Simulation summary

formula  space group  theory  remark  bulk modulus [GPa]  expt.
cubic iron aluminate  Fd-3m  r²SCAN+D3  D3 may have made this false  212  bulk modulus 210.3 GPa (hercinite, adiabatic)
reedmergnerite (NaSi3BO8)  -  revPBE, Reuss's bound, as under hydrostatic pressure  -  56  bulk modulus 68.7 GPa (triclinic feldspar, B ordered in T1o, high-pressure powder X-ray diffraction)
rhombohedral manganese bismuth telluride  R-3m  AM05, Reuss's bound, as under hydrostatic pressure  -  16  -
scandium aluminate perovskite  -  PBE+D3  -  215  bulk modulus 232 GPa (orthorhombic perovskite, 298 K)